First-principles data

MgZn2O3 in I4/mmm, at 1.5 GPa by DD-RSH-CAM => computed bandgap energy 4.8 eV [measured: MgZn2O3 (alloy, P63mc): band gap = 3.99 eV (film, optical transmission)]
trigonal Al3 In1 N4 in P3m1, +1% uniaxial strain along [0001] by r²SCAN => computed bandgap energy 1.7 eV
c-In₂O₃, +2.4% biaxial strain in the (001) plane, other dimensions held by HSE12s => computed bandgap energy 2.6 eV [measured: unstrained In2O3 (Ia-3): band gap = 2.8 eV (indirect)]
YNbO4 in C2/m by vdW-DF-C09 => computed bandgap energy 3.2 eV [measured: YNbO4 (monoclinic fergusonite, C2/c): band gap = 4.55 eV (powder, UV-vis diffuse reflectance)]
Cu3Pt in R-3m by HSE06 => computed bandgap energy 0.0 eV [measured: Cu3Pt (disordered fcc (A1), Fm-3m): band gap = 0 eV (metallic, no gap)]
SrTe in P63/mmc, -1.2% uniaxial strain along [11-20] by revPBE0 => computed bandgap energy 3.3 eV [measured: unstrained SrTe (Fm-3m): smallest direct gap = 3.6 eV (optical spectroscopy)]
Sr3Ga2As4 in C2/c by HISS => computed bandgap energy 1.6 eV
rhombohedral C2 Ge1 Si1 in R3m by mBEEF => computed bandgap energy 0.8 eV
cubic Li1 Pt1 Si1 Y1 in F4̄3m by LDA => computed bandgap energy 1.1 eV
Ga5Sc3N8 in P3m1, on the lattice of Ga5Al3N8 by mBEEF => computed bandgap energy 3.2 eV
orthorhombic Ge1 Pb1 Si1 Sn1 in I2₁2₁2₁ by PBEsol => computed bandgap energy 0.0 eV
tetragonal Ba1 Li2 Se2 in I4/mmm, on the lattice of Li2BaTe2 by LDA => computed bandgap energy 1.9 eV
monoclinic Ca1 P1 Zn1 in C2/m, +1% uniaxial strain along [010] by HSE06 => computed bandgap energy 1.2 eV
rhombohedral Cd1 Se4 Te1 Zn4 in R3m by HSE06 => computed bandgap energy 0.7 eV
trigonal N3 Y1 Zr2 in P3̄m1 by r²SCAN+D3(BJ)-ATM => computed bandgap energy 0.0 eV
WMo2S5Se in P3m1 by HSE06+D3(BJ) => computed bandgap energy 1.0 eV
wurtzite MgSe in P6₃mc, +1.2% biaxial strain in the (11-20) plane by HSE06 => computed bandgap energy 3.6 eV [measured: unstrained MgSe (zinc blende, F-43m): band gap = 4.05 eV (300 K)]
monoclinic Mg1 O4 W1 in C2/c by TASK => computed bandgap energy 4.9 eV [measured: Mg1 O4 W1 (P2/c): band gap = 4.95 eV (77 K, excitation threshold of thermally stimulated luminescence)]
monoclinic Ag1 Al1 Mg1 Te3 in Cm by optB86b-vdW => computed bandgap energy 0.8 eV
CaMgO2 in Pmmn, +2.4% biaxial strain in the (001) plane by r²SCAN+D3(BJ)-ATM => computed bandgap energy 4.8 eV
GeO2 in Ima2, +2% uniaxial strain along [100] by HSE06 => computed bandgap energy 5.6 eV [measured: unstrained GeO2 (rutile, P42/mnm): optical gap = 5.35 eV (direct-allowed transition)]
monoclinic Ag4 Au2 In1 in Cm by r²SCAN => computed bandgap energy 0.0 eV
rhombohedral Cd3 Mg2 S2 Se3 in R3m by rVV10 => computed bandgap energy 0.9 eV
trigonal Be3 Hg2 Se6 Zn1 in P3m1, on the lattice of Be3Hg2ZnS6 by HSE06 => computed bandgap energy 1.0 eV
CO2 in Pnma, at 2 GPa by r²SCAN+D3(BJ) => computed bandgap energy 7.5 eV
trigonal Cd3 S3 Se1 Zn1 in P3m1 by HSE06 => computed bandgap energy 1.8 eV
TiMoSi2 in Immm by HSE06 => computed bandgap energy 0.0 eV
ZnO in F-43m, +1.12% shear strain between [001] and [110] by r²SCAN => computed bandgap energy 1.1 eV [measured: unstrained ZnO (zinc blende, F-43m): band gap = 3.27 eV]
In3Al2N3P2 in R3m by PBEsol => computed bandgap energy 0.0 eV
monoclinic La1 O3 Y1 in P2₁/m by GW (G0W0 from HSE06) => computed bandgap energy 4.3 eV
Sr2AuSi in Amm2 by r²SCAN => computed bandgap energy 0.0 eV
Cu2HgZrSe2Te2 in Fmm2, +2% biaxial strain in the (100) plane, other dimensions held by HSE06 => computed bandgap energy 1.0 eV